YMgSi2O5N in C2 by r2SCAN -> bulk modulus K 150 GPa
PdP2 in C2/c, No. 15 by r2SCAN+rVV10 -> bulk modulus K 125 GPa
NaAlSn4Ge in P1, No. 1 by r2SCAN+rVV10 -> bulk modulus K 45 GPa
HfW2O8 in C2/c by r2SCAN+U -> bulk modulus K 69 GPa [experiment: HfW2O8 (α, P213): bulk modulus = 69 GPa (298 K)]
LiBaAlTe3 in Cmcm by r2SCAN -> bulk modulus K 26 GPa
Gd2CuTiO6 in Pmc21, No. 26 by r2SCAN+U -> bulk modulus K 135 GPa
Be2SiO4 in I-42d, No. 122 by r2SCAN -> bulk modulus K 205 GPa [experiment: Be2SiO4 (R-3): bulk modulus = 212.8 GPa (isotropic average of measured elastic constants)]
NaSnN in R3m, No. 160 by r2SCAN+rVV10 -> bulk modulus K 61 GPa
wurtzite BAs by r2SCAN+rVV10 -> bulk modulus K 144 GPa [experiment: BAs (cubic, F-43m): bulk modulus = 142 GPa (single crystal)]
TiMnH4 in P4/mmm, No. 123 by r2SCAN -> bulk modulus K 90 GPa
AgCuCdAlSe4 in I-4, No. 82 by r2SCAN+rVV10 -> bulk modulus K 64 GPa
Ni2ZnAl in Fm-3m, No. 225 by r2SCAN -> bulk modulus K 174 GPa